MoFe2P12 (Pbcn): theory against experiment

Volume: measured: 14.39 Å³/atom (diffraction) | calculated: r2SCAN 14.42 Å³/atom